| formula | symmetry | system | theory | cell volume per atom [A^3/atom] | observed |
|---|---|---|---|---|---|
| C₆HfTi₅ | P-3m1 | - | GFN1-xTB (tight binding) | 10.1 | - |
| solid hydrogen peroxide (HO) | P41212 | +0.8% biaxial strain in the (110) plane | HSE06+D3 | 7.8 | unstrained HO (P41212): volume 8.24 Å³/atom (diffraction) |
| Zr4CN | Cmmm | -2% biaxial strain in the (010) plane | DFT (r2SCAN) | 16.2 | - |
| AlGa₃In₂Sb₆ | P3m1 | - | PET-MAD-S 1.6 (machine-learned potential) | 31.0 | - |
| CaH₆Mg₂ | P4/mmm | - | r2SCAN+D3(BJ)-ATM | 11.6 | - |
| PtRhSi₂Ti₂ | P-6m2 | - | DFT-PBEsol | 14.0 | - |
| tetra-auricupride (AuCu) | - | -1% uniaxial deformation along [110] | DFT-PBEsol | 14.2 | unstrained AuCu (P4/mmm): volume 14.39 Å³/atom (diffraction) |
| MgSe₄Zn₃ | Pmm2 | - | DFT (r2SCAN) | 23.6 | - |
| Ge5SSe4 | C2/m | - | DFT-PBEsol | 21.0 | - |
| In3Al2P2Sb3 | R3m | +1.5% biaxial strain in the (0001) plane | PBEsol0 | 28.6 | - |
| GaGeTe (gallium germanium telluride) | C2/m | +2.25% uniaxial deformation along [100] | r2SCAN+rVV10 | 28.0 | - |
| HfMoTaW | F-43m | - | mBEEF | 16.8 | - |
| MgSb₂Sr₂ | Cmc2₁ | -2.4% uniaxial deformation along [001] | DFT (r2SCAN) | 33.9 | - |
| CuLa₃Ni | Cmcm | - | MACE-MPA-0 (machine-learned potential) | 26.1 | - |
| Ag2TiF6 | P-31m | - | MS2 | 14.5 | - |
| CdHgMg₂S₂Se₂ | Pmm2 | - | DFT (LDA) | 24.8 | - |